Computed values

At the non-SCC DFTB (tight binding) level, zinc-blende carborundum ((001)-plane biaxial strain: -1%) shows a cell volume per atom of 10 Å³/atom. Experiment gives unstrained SiC (F-43m) a volume of 10.35 Å³/atom (diffraction).

According to GFN1-xTB (tight binding), ZB indium monophosphide has a VRH shear modulus G of 25.89 GPa, a modulus of elasticity (Hill average) of 68.91 GPa, a stiffness matrix element C11 of 91.22 GPa, a stiffness matrix element C12 of 56.33 GPa, a stiffness matrix element C44 of 33.73 GPa and a Hill-averaged Poisson ratio of 0.331. In experiments on it, the shear modulus is 34.3 GPa (isotropic average of measured elastic constants), the Young's modulus is 89 GPa, the C11 is 102.2 GPa (zinc blende, 300 K), the C12 is 56.1 GPa, the C44 is 44.2 GPa (zinc-blende, single crystal, 298 K, average of three measurements, ultrasound velocity) and the Poisson's ratio is 0.36.

At the LDA level, ordered Zr0.5Ti0.5O2 (P21, no. 4) shows a distance from zirconium to the closest atom in its first coordination shell of 2.023 Å and a first-shell Zr bond distance (max.) of 2.193 Å.

According to PBE+D3(BJ), Mo2SSe2Te (Cm, no. 8) (uniaxial [001] strain of +1.2%) has a cell volume per atom of 20 Å³/atom.

According to LDA (VWN), InI (Cmcm) (at 6 GPa) has a theoretical minimum vertical band gap of 0.620 eV.

According to GFN1-xTB (tight binding), RuCo3Si8 (Cmmm) (-2.25% biaxial strain in the (001) plane) has an energy difference ΔE with respect to the unstrained lattice of 8.761 meV/atom and an average in-plane stress (tensile positive) of -4.458 GPa.

According to PBE+U, IrCoPt2O6 (Cmmm, no. 65) has a lattice parameter a of 7.137 Å, a unit cell dimension b of 10.14 Å and a lattice parameter c of 3.178 Å.

At the HSE06@PBE level, elpasolite (dipotassium sodium aluminum hexafluoride) shows a theoretical Eg of 9.1 eV.

At the PBEsol level, Ta2TiVSi4 (P2/m) shows an average DOS within approximately ±0.2 eV of the Fermi level of 0.683 states/eV per atom.

According to LDA, Fe3NiB2 (Fmm2, no. 42) ((001)-plane biaxial strain: -1%) has a cell volume per atom of 8 Å³/atom.

At the PBEsol level, AlCu (P4/nmm, no. 129) shows a cell volume per atom of 13 Å³/atom. In experiments on AlCu (C2/m), the volume is 14.03 Å³/atom (diffraction).

According to PET-OMat-S (machine-learned potential), orthorhombic ferrous disulfide (uniaxial [001] strain of +0.8%) has a cell volume per atom of 14 Å³/atom. Experiment gives unstrained FeS2 (Pnnm) a volume of 13.61 Å³/atom (diffraction).

According to GLLB-SC, a free-standing 2D crystal of WSSe (uniaxial ε = +4% along the shortest lattice translation) has an electron effective mass of 0.28 mₑ.

According to LDA, potassium acid fluoride (I4/mcm, no. 140) has a lattice parameter a of 5.462 Å, a lattice parameter c of 6.507 Å, a density of 2.672 g/cm^3, a mean NN distance of 1.519 Å, a distance from potassium to the closest atom in its first coordination shell of 2.645 Å and a first-shell K bond distance (max.) of 2.645 Å. When KHF2 (I4/mcm) is measured, a = 5.67, c = 6.81 Å (tetragonal) and the density is 2.37 g/cm³ (tetragonal, 298 K).

According to PBE, ordered W0.5Mo0.5N (C2/m, no. 12) (uniaxial [010] strain of +1%) has a lattice parameter a of 12.47 Å, a unit cell dimension b of 2.883 Å, a lattice parameter c of 7.564 Å, a density of 12.55 g/cm^3, a mean NN distance of 2.175 Å and a distance from tungsten to the closest atom in its first coordination shell of 2.158 Å.

At the PBE+D3(BJ) level, silicon(IV) oxide (P6222, no. 180) ((10-10)-plane biaxial strain: -0.75%) shows an energy difference ΔE with respect to the unstrained lattice of 1.125 meV/atom and an average in-plane stress (tensile positive) of -1.549 GPa.

According to r2SCAN, In2GaSb3 (Imm2, no. 44) has a ΘD (elastic) of 219.2 K.

According to PW91, NbN (Fm-3m) has an average DOS within approximately ±0.2 eV of the Fermi level of 0.505 states/eV per atom, a VRH shear modulus G of 123.4 GPa, a modulus of elasticity (Hill average) of 326.8 GPa, a stiffness matrix element C11 of 640.9 GPa, a stiffness matrix element C12 of 142.9 GPa and a stiffness matrix element C44 of 73.96 GPa. Experimentally, it has a shear modulus of 165 GPa (Voigt average of elastic constants measured by neutron scattering), a Young's modulus of 360 GPa (cubic, 298 K), a C11 of 608 GPa (295 K, neutron scattering), a C12 of 134 GPa (295 K, neutron scattering) and a C44 of 117 GPa (295 K, neutron scattering).

According to rigid-ion Morse (force field), andalusite (Al2SiO5) (uniaxial [001] strain of +3%) has a cell volume per atom of 11 Å³/atom. When unstrained Al2SiO5 (Pnnm) is measured, the volume is 10.71 Å³/atom (295 K, diffraction).

According to revPBE+D3(BJ), beta′-AgZn (Pm-3m) has a heat of formation of -0.1 eV per atom. Experimentally, it has a formation enthalpy of -13 kJ/mol.

According to PBEsol, In3PAsSb (Cm, no. 8) has a lattice parameter a of 14.41 Å, a unit cell dimension b of 4.343 Å, a lattice parameter c of 6.141 Å, a density of 5.463 g/cm^3, a mean NN distance of 2.605 Å and a conventional unit cell angle β of 115.2 degrees.

According to PBEsol, L12 Ni3Pd has a density of 10.17 g/cm^3, a mean NN distance of 2.536 Å, a lattice parameter a of 3.586 Å and an average distance from the Ni site to its 12 nearest neighbors of 2.536 Å.

At the PBE+D3(BJ) level, InGaSSe (R3m, no. 160) shows a lowest optical-branch frequency at the BZ center (negative for an imaginary mode) of 50.98 cm⁻¹.

At the PBEsol level, Ta2Nb5C7 (C2/m, no. 12) (38% unlike-species pairs, C2/m ordering) shows an average DOS within approximately ±0.4 eV of the Fermi level of 0.348 states/eV per atom and an E_rel (reference: C2/m ordering, 33% unlike pairs) of -0.486 meV/atom.